Sc₂InN₃ (space group Pmmn), (001) slab, 9.6 Å thick film / LDA (remark: doubtful: it includes the strain energy of another functional's geometry) / surface energy: 2.0 J/m2
CoNi₃B₄ (space group Cm) / mBEEF / density of states within about 0.4 eV of the Fermi level: 0.357 states/eV per atom
MgCu₄Bi (space group F4̄3m) / optB88-vdW (remark: doubtful) / density of states within about 0.4 eV of the Fermi level: 0.339 states/eV per atom
K2SiH6 (space group Fm-3m), neutral Si vacancy, 36-atom cell, from the pure elements / revTPSS (remark: doubtful: it includes the strain energy of another functional's geometry) / formation energy: 2.1 eV
MgCN₂ (space group F222) / PBEsol / volume: 14 Å³/atom
BaSbSe₂F (space group P2₁/c) / r2SCAN+D3(BJ) / volume: 27 Å³/atom [experiment: BaSbSe2F (P-1): volume 26.88 Å³/atom (293 K, diffraction)]
MgY₄Ag₅ (space group P4/mmm), neutral Ag monovacancy (site 3 of 3), cell size N_atoms = 40 / PBEsol / density of states within about 0.4 eV of the Fermi level: 0.782 states/eV per atom
Pd₅Te (space group C2/m), (010) slab, 7.9 Å thick film / HSE06 / work function: 4.5 eV
Ni₃Zn₂B (space group C2/m), substitutional Ga impurity at the B site, 1 out of 6 / r2SCAN+SOC / density of states within about 0.4 eV of the Fermi level: 0.404 states/eV per atom
hexagonal InGaO3 (space group P63/mmc), Bi substituting for In, 1 in 6 / vdW-DF2 / theoretical widest gap near the Fermi level: 1.511 eV / theoretical gap between filled and empty levels: 1.511 eV [experiment: undoped InGaO3 (β-Ga2O3 type, C2/m): band gap 3.3 eV (approximate)]
LaYSbBi (space group R3m), substitutional Zr impurity at the La site, 14.3% Zr substitution / HSE06 / density of states within about 0.4 eV of the Fermi level: 0.136 states/eV per atom
Bi₂PoSe₂ (space group R3m), freestanding sheet, 3L / r2SCAN+rVV10 / theoretical band gap: 0.0 eV
Bi5SbSe3Te6 (space group Cm), sheet, 2 layers / r2SCAN+D4 / theoretical smallest direct gap: 0.703 eV
Sr2MgAg4Ga3 (space group P-4m2) / r2SCAN / lattice constant a: 4.486 Å / lattice constant c: 11.14 Å
Zr₄GaSnC₂ (space group P6̄m2) / PET-OMAD-S (machine-learned potential) / elastic constant C44: 82.45 GPa / Poisson's ratio (Hill average): 0.236 / longitudinal speed of sound in a polycrystal: 5.694 km/s / transverse speed of sound in a polycrystal: 3.348 km/s / elastic Debye temperature: 429.2 K
NaLiTe (space group P4/nmm), (100) slab, 11.2 Å thick film / r2SCAN+rVV10 / ionization potential: 4.8 eV
CrMnAl₂ (space group P4mm) / PBEsol / lowest optical phonon at the zone centre (negative if imaginary): 230.9 cm⁻¹
ordered In₀.₇₅Ga₀.₂₅Sb (space group C2) / PBEsol / density of states within about 0.4 eV of the Fermi level: 0.423 states/eV per atom
CaIr₂In₇ (space group I4/mmm) / MACE-MPA-0 (machine-learned potential) / shear modulus (Hill average): 26.47 GPa / Young's modulus (Hill average): 68.75 GPa / elastic constant C11: 96.61 GPa / elastic constant C12: 30.57 GPa / elastic constant C13: 43.46 GPa / elastic constant C33: 83.81 GPa
Rh₂Pd₁₃ (space group P1̄), (100) slab, 9.0 Å thick film / HSE06 / work function: 4.8 eV
TaIr (space group I41/amd), Ti substituting for Ta, 1 in 18 / PBEsol / substitution energy: -0.6 eV
AuSb (space group Fm-3m), (110) surface, 10.0 Å film / BEEF-vdW / work function: 4.9 eV
RbLi2F3 (space group Immm) / PBEsol / theoretical band gap: 7.1 eV
CoS₂O₆F₂ (space group P3̄), freestanding sheet, 2L / HSE06 / magnetic moment: 0.3 μB/atom